DFT results

Calculations on Co3Pt2Si10 [I4/mmm] (biaxially strained by -0.5% in the (100) plane) with GGA-PBEsol yield an atomic volume of 14 Å^3/atom.

Calculations on Ge3N8Zr3 [R3] (biaxially strained by +2% in the (0001) plane) with GGA-PBEsol yield an atomic volume of 13 Å^3/atom.

Calculations on NbPZr [Pnma] (biaxially strained by +2.4% in the (001) plane) with PET-MAD-S 1.6 (machine-learned potential) yield an atomic volume of 18 Å^3/atom. Experimentally, unstrained NbPZr (Pnma) has a volume of 17.08 Å³/atom (diffraction).

With GGA-PBEsol, we obtain for AlInO6Zn3 [R3m] (biaxially strained by -1% in the (0001) plane) an atomic volume of 11 Å^3/atom.

Calculations on GeN4Si2 [I-42d] with r²SCAN yield an atomic volume of 10 Å^3/atom.

Calculations on L10 PdZn [P4/mmm] with GGA-PBE yield an atomic volume of 14 Å^3/atom. In experiments on it, the volume is 14.06 Å³/atom (diffraction).

Calculations on ClNa with rev-vdW-DF2 yield an atomic volume of 22 Å^3/atom. In experiments on it, the volume is 22.43 Å³/atom (diffraction).

Calculations on vacancy-ordered double perovskite Cl6Cs2Ti with PET-OMat-S (machine-learned potential) yield an atomic volume of 33 Å^3/atom. In experiments on Cl6Cs2Ti (Fm-3m), the volume is 29.64 Å³/atom (diffraction).